Calculated properties

Compound; Symmetry; System; Method; Remark; Calculated bandgap [eV]; experimental value
YAl3O6; R3; -; DFT (r2SCAN); -; 5.89; -
tetragonal YScInN3; I4mm; under biaxial strain of +2% in the (100) plane, other dimensions fixed; HSE03; -; 1.50; -
monoclinic ScInN2; Pm; -; r2SCANh; -; 2.62; -
tetragonal Cs3BrI2; I4/mmm; under biaxial strain of -0.75% in the (001) plane; B3LYP; -; 5.37; -
orthorhombic CsScI4; Cmmm; -; DFT (LDA); -; 1.54; -
monoclinic PdNiCuAg; Cm; -; DFT (LDA); -; 0.00; -
hexagonal CaInAs; P-62m; fixed CaAgAs cell; revPBE; -; 0.00; -
trirutile MgSb2O6; -; -; PBE0@PBE; -; 3.48; band gap 4.05 eV (powder, UV-vis diffuse reflectance)
hcp Pd; P63/mmc; -; WC+SOC; -; 0.00; Pd (Fm-3m): band gap 0 eV (a metal, no gap)
trigonal GaAl7N8; P3m1; under biaxial strain of -0.75% in the (0001) plane; DFT (PBE); -; 3.39; -
monoclinic Sr2RuSnO6; C2/m; strained +3% in shear between [010] and [001]; DFT (LDA); -; 0.00; -
VP; Fm-3m; -; DFT (PBE); doubtful; 0.00; -